ZrHfFeS5 (P2_1/m, No. 11) by r2SCAN+rVV10 → maximum local magnetic moment 3.37 Bohr magnetons, magnetisation μ0M 0.00 T, E(lowest non-FM order) − E(FM) -93 meV per magnetic atom
In2FeMnO6 (Pnma, No. 62) by r2SCAN+U+rVV10 → maximum local magnetic moment 3.81 Bohr magnetons, magnetisation μ0M 0.00 T, E(lowest non-FM order) − E(FM) -169 meV per magnetic atom
olivine-type CoLiPO4, element: Li by PBEsol+U+V (each end's U and V by linear response) → average voltage for full Li extraction (PBEsol+U+V) 4.55 V
V3Zn2O8 (P4_32_12, No. 96) by HSE06 (remark: the magnetic order is undecided) → net spin moment 0.23 Bohr magnetons per atom
Na3AlF6 (P21/c) by r2SCAN0 → mean atomic volume 11.3 Å³/atom; vs measured: volume = 11.75 Å³/atom (diffraction)
CaMnBeP2 (P21/c) by r2SCAN → G 53 GPa, Young's modulus of elasticity 127 GPa
arsenopyrite-type FeAsTe by HSE06 → computed Eg^dir 1.62 eV
IrB (P-6m2, No. 187) by r2SCAN → mean atomic volume 10.8 Å³/atom
ZrAlLaO5 (P4/nmm, No. 129) by r2SCAN → heat of formation -3.46 eV/atom
Mn2C(111) slab (Pnnm, No. 58) by PBEsol → vacuum work function 4.98 eV
BeCuO2 (P4_12_12, No. 92) by r2SCAN+U → maximum local magnetic moment 0.68 Bohr magnetons, magnetisation μ0M 0.33 T, E(lowest non-FM order) − E(FM) 2 meV per magnetic atom
Ni3HgO4 (P6_3/mmc, No. 194) by r2SCAN+U → G 33 GPa, Young's modulus of elasticity 93 GPa
Tc3Cu2Sr3O10 (P-1, No. 2) by r2SCAN+U → mean atomic volume 12.2 Å³/atom
AgTlSe (P4/nmm, No. 129) by HSE06 with spin-orbit coupling → computed band gap Eg 0.80 eV
SrSn2 (R-3m) by r2SCAN → heat of formation -0.59 eV/atom
Cu4CaO3 (Pc, No. 7) by r2SCAN → mean atomic volume 11.4 Å³/atom